Formula & Space group & System & lab value & Method & Remark & Result \\
\hline
trigonal InGa₂SbAs₂ & P3m1, No. 156 & - & - & DFT-PBE & - & bulk modulus 50 GPa \\
orthorhombic calcium carbonate & Pnma, No. 62 & (001) in-plane biaxial strain of +1.6% & unstrained CaCO3 (Pnma): volume = 11.35 Å³/atom (diffraction) & DFT (r2SCAN) & - & volume 12.6 Å³ per atom \\
orthorhombic Au₂GeP₂ & Cmcm, No. 63 & - & - & MACE-MPA-0 (machine-learned potential) & - & lowest optical phonon at the zone centre (negative if imaginary) -62.06 cm⁻¹ \\
rhombohedral antimony & - & -2.25% uniaxial strain parallel to [11̄00] & - & DFT (r2SCAN) & - & energy relative to the unstrained cell 3.342 meV/atom; uniaxial stress, positive in tension -1.421 GPa \\
trigonal ordered In₀.₅Sc₀.₂₅Al₀.₂₅N & P3m1, No. 156 & cell parameters taken from In₂GaAlN₄ & - & DFT-PBE & - & mean distance to the nearest neighbour 2.022 Å; mean distance from the Sc site to its 4 nearest neighbours 2.059 Å \\
rhombohedral ordered Hf₀.₇₅Zr₀.₂₅Mo₂ & R3m, No. 160 & (0001) in-plane biaxial strain of +1.6% & - & DFT-PBEsol & - & strain normal to the (0001) plane -1.627 % \\
rhombohedral GeBi₂Te₄ & R3̄m, No. 166 & (0001) in-plane biaxial strain of -3% & - & r2SCAN+rVV10 & - & energy relative to the unstrained cell 14.90 meV/atom; mean in-plane stress, positive in tension -2.534 GPa \\
monoclinic selenium & C2/m, No. 12 & - & - & r2SCAN+rVV10 & doubtful & density of states within about 0.2 eV of the Fermi level 0.130 states/eV per atom \\
tetragonal ordered Zr₀.₂Ti₀.₈N & I4/m, No. 87 & -3% uniaxial strain parallel to [100] & - & GFN1-xTB (tight binding) & - & energy relative to the unstrained cell 8.543 meV/atom; uniaxial stress, positive in tension -10.09 GPa \\
WMoTe4 & P-6m2 & - & - & PBE+D3(BJ) & without LO-TO splitting & highest zone-center phonon frequency 288 cm⁻¹ \\
HfZrO4 & - & sheet, +1% uniaxial strain in its plane, at right angles to a shortest lattice vector & - & DFT-PBE & - & calculated smallest direct gap 4.681 eV \\
trigonal ordered Ta₀.₅Nb₀.₅As₀.₅P₀.₅ & P3m1, No. 156 & applied [112̄0]–[0001] shear of +1.2% & - & DFT-PBE & - & calculated band gap 0.00 eV \\
orthorhombic TaMoIr₃Co₃ & Amm2, No. 38 & (010) in-plane biaxial strain of -1.5% & - & MACE-MPA-0 (machine-learned potential) & - & volume 13.3 Å³ per atom \\
trigonal Cs₂LiFeF₆ & P3̄m1, No. 164 & - & - & HSEsol & - & net magnetic moment 0.50 μB per atom \\
zinc tungstate & - & atomically thin sheet, in-plane εxx = εyy = +1% & - & hybrid DFT (HSE06) & - & electron affinity 3.79 eV \\
cubic perovskite barium titanate & - & (001) in-plane biaxial strain of +1.6% & unstrained BaTiO3 (Pm-3m): band gap = 3.41 eV (thermal gap from high-temperature equilibrium conductivity (above 600 C), conductivity minimum vs PO2) & DFT (r2SCAN) & - & calculated band gap 2.11 eV \\